Formula; Symmetry; Case; Method; Remark; Result; measured
Pb2Ti4O9F2; C2/m; neutral missing O atom (site 4 of 5), 34-atom cell; DD-r2SCANH; -; "calculated maximum bandgap in the neighbourhood of the Fermi energy 2.417 eV; calculated energy gap between occupied and unoccupied states 1.486 eV"; undoped Pb2Ti4O9F2 (C2/m): optical gap 3.0 eV (at an unstated temperature, by diffuse reflectance spectroscopy)
Mg3In2Ge3N8; P-4; Zn substituting for Mg (site 1 of 2), 1 in 6; DFT-HSE06; -; "calculated maximum bandgap in the neighbourhood of the Fermi energy 2.579 eV; calculated energy gap between occupied and unoccupied states 2.579 eV"; -
Al3P2Sb; P-4m2; neutral antisite Sb on the Al sublattice (site 4 of 4), 48-atom cell; DFT-HSE06; -; "calculated maximum bandgap in the neighbourhood of the Fermi energy 0.433 eV; calculated energy gap between occupied and unoccupied states 0.000 eV"; -
Cu2CrS4; -; neutral missing Cu atom in a sheet, 28-atom cell; N12-SX; doubtful; "calculated maximum bandgap in the neighbourhood of the Fermi energy 0.672 eV; calculated energy gap between occupied and unoccupied states 0.672 eV; total spin moment m_s of the cell 1 μB"; -
MgTa2O6; P42/mnm; Sb substituting for Ta, 1 in 8; HISS; -; "calculated maximum bandgap in the neighbourhood of the Fermi energy 5.456 eV; calculated energy gap between occupied and unoccupied states 5.456 eV"; undoped MgTa2O6 (P42/mnm): band gap 4.28 eV (absorption edge in optical transmission)
wurtz-stannite Li2CdGeO4; -; Bi dopant on a Ge site, 1 in 4; DFT-HSE06; -; "calculated maximum bandgap in the neighbourhood of the Fermi energy 1.540 eV; calculated energy gap between occupied and unoccupied states 1.131 eV; total spin moment m_s of the cell 1 μB; largest atomic spin magnetic moment 0.208 μB"; -
Zn2SnSe4; I-4; In dopant on a Sn site, 1 in 5; DFT-HSE06; -; "calculated maximum bandgap in the neighbourhood of the Fermi energy 1.731 eV; calculated energy gap between occupied and unoccupied states 0.000 eV"; -
GeC; P3m1; N substituting for C (site 4 of 5), 1 in 15; GFN1-xTB (tight binding); -; "calculated maximum bandgap in the neighbourhood of the Fermi energy 1.973 eV; calculated energy gap between occupied and unoccupied states 0.000 eV"; -
Lu2O2Se; P6_3/mmc; neutral missing O atom, 30-atom cell; HSE12; -; "calculated maximum bandgap in the neighbourhood of the Fermi energy 2.063 eV; calculated energy gap between occupied and unoccupied states 2.063 eV"; -
ordered Cd0.375Zn0.625S0.625Se0.375; P1; neutral antisite S on the Se sublattice (next to 3 Cd and 1 Zn), 32-atom cell; DFT-HSE06; -; "calculated maximum bandgap in the neighbourhood of the Fermi energy 2.263 eV; calculated energy gap between occupied and unoccupied states 2.263 eV"; -
Zn4P6N12O; I-43m; In dopant on a Zn site, 1 in 8; r2SCAN+D3(BJ)-ATM; -; "calculated maximum bandgap in the neighbourhood of the Fermi energy 1.802 eV; calculated energy gap between occupied and unoccupied states 0.627 eV"; -
HgZn5Te6; P-4m2; -; DD-r2SCANH; -; "calculated maximum bandgap in the neighbourhood of the Fermi energy 1.781 eV; calculated energy gap between occupied and unoccupied states 1.781 eV"; -
SiBiTe3; -; Sn dopant on a Bi site in a sheet, 25% Sn; DFT-HSE06; -; "calculated maximum bandgap in the neighbourhood of the Fermi energy 1.192 eV; calculated energy gap between occupied and unoccupied states 0.000 eV"; -
NaLuPd6O8; Pm-3; neutral missing Pd atom, 32-atom cell; DFT-HSE06; -; "calculated maximum bandgap in the neighbourhood of the Fermi energy 0.687 eV; calculated energy gap between occupied and unoccupied states 0.000 eV"; -
Cd5Zn3S3Se5; P3m1; -; SOGGA; -; "calculated maximum bandgap in the neighbourhood of the Fermi energy 0.458 eV; calculated energy gap between occupied and unoccupied states 0.458 eV"; -
Mg3Pb4S3Se4; R3m; Sn dopant on a Pb site (site 2 of 4), 8.33% Sn; DFT-r2SCAN; -; "calculated maximum bandgap in the neighbourhood of the Fermi energy 0.546 eV; calculated energy gap between occupied and unoccupied states 0.546 eV"; -